Simulation summary

TiVRhGa (F-43m, no. 216) by r2SCAN+D3(BJ)-ATM -> magnetic moment per atom 0.75 μ_B/atom
Fe2Ir (C2/m, no. 12) by LDA -> magnetic moment per atom 1.89 μ_B/atom
MgZnPbMnO6 (R3) by HLE16 -> magnetic moment per atom 0.30 μ_B/atom
Mn6CN2 (P-31m), (11-20) surface, 4.7 Å film by PBEsol -> magnetic moment per atom 1.28 μ_B/atom
CoNi4 (I4/m, no. 87), (101) facet, d_slab = 8.8 Å by PBEsol -> magnetic moment per atom 0.90 μ_B/atom
Rb2AgNiF6 (Fm-3m) by r²SCAN -> magnetic moment per atom 0.10 μ_B/atom
Rb2VF2Br4 (I4/mmm, no. 139), (101) facet, d_slab = 11.6 Å by r²SCAN -> magnetic moment per atom 0.11 μ_B/atom
Co3Si, (100) film, ~8 Å thick, outermost Co replaced by Fe by PBEsol (remark: doubtful: the cells may differ in a second way, such as a distortion that only some of them made, so their differences needn't come from the stated change) -> magnetic moment per atom 1.15 μ_B/atom
Co2PdNi6 (C2/m, no. 12), (001) facet, d_slab = 14.2 Å by PBEsol -> magnetic moment per atom 0.88 μ_B/atom
PVS4 (C2/m, no. 12) by rVV10 -> magnetic moment per atom 0.03 μ_B/atom
Fe5Co3Pd2 (P4/mmm, no. 123), (101) facet, d_slab = 5.4 Å by HSE06 -> magnetic moment per atom 2.23 μ_B/atom
ZrVS2Se2 (P2/m) by rev-vdW-DF2 -> magnetic moment per atom 0.17 μ_B/atom
FeCo4Pt5 (Pmmm, no. 47), (110) facet, d_slab = 4.3 Å by PBEsol -> magnetic moment per atom 1.35 μ_B/atom
TiHg, (101) film, ~14 Å thick, outermost Hg replaced by Cd by HSE06 -> magnetic moment per atom 0.68 μ_B/atom
MgRuCoGe (F-43m, no. 216), (110) facet, d_slab = 6.3 Å by PBEsol -> magnetic moment per atom 0.15 μ_B/atom
VMnRuZn (F-43m, no. 216), (110) facet, d_slab = 8.3 Å by BEEF-vdW (remark: doubtful) -> magnetic moment per atom 0.57 μ_B/atom
Fe4Pd4Ni (I4/mmm) by r²SCAN -> magnetic moment per atom 1.61 μ_B/atom
Mn2ZnO6 (P-31m, no. 162), (11-20) facet, d_slab = 9.6 Å by PBEsol -> magnetic moment per atom 0.44 μ_B/atom
TbPtP (P-6m2) by r²SCAN -> magnetic moment per atom 2.04 μ_B/atom
BaMnWO6 (P312, no. 149), (11-20) facet, d_slab = 5.1 Å by LDA+U -> magnetic moment per atom 0.33 μ_B/atom
MnHgSe2 (R-3m, no. 166) by PBEsol -> magnetic moment per atom 0.66 μ_B/atom
CoPt2Cu (P4/mmm, no. 123), (110) facet, d_slab = 7.6 Å by PBEsol -> magnetic moment per atom 0.69 μ_B/atom
Fe3Sn, (10-10) film, approximately 9 Å thick by PBEsol -> magnetic moment per atom 1.65 μ_B/atom
MgSc2MnO6 (R-3, no. 148), (11-20) facet, d_slab = 10.5 Å by HSE06 -> magnetic moment per atom 0.30 μ_B/atom
IrCo2Al (P4/mmm, no. 123), (110) facet, d_slab = 3.7 Å by HSE06 -> magnetic moment per atom 1.18 μ_B/atom
MnBiO4, (110) film, slab thickness of about 8 Å, indexed in the ordered cell, O atoms nearest the surface replaced with Se by HSE06 -> magnetic moment per atom 0.56 μ_B/atom
Be2Nd2SiO7 (P-421m, no. 113) by HSE06 -> magnetic moment per atom 0.50 μ_B/atom [experiment: saturation moment per atom 0.2033 μB (2 K, field-saturated magnetisation at 12 T)]
VTlF2, (11-20) film, thickness: approx. 10 Å, indexing: ordered cell by r²SCAN -> magnetic moment per atom 0.76 μ_B/atom
MoCo2Al (Fm-3m), (110) surface, 8.2 Å film by r²SCAN -> magnetic moment per atom 0.50 μ_B/atom
Sr2FeO3 (Immm, no. 71) by MVS -> magnetic moment per atom 0.67 μ_B/atom
Mn2FeAl (Fm-3m, no. 225) by r²SCAN (remark: not the ground state) -> magnetic moment per atom 2.01 μ_B/atom
GdFeSi (P4/nmm, no. 129) by PBEsol -> magnetic moment per atom 2.45 μ_B/atom [experiment: saturation moment per atom 2.37 μB (PbFCl type)]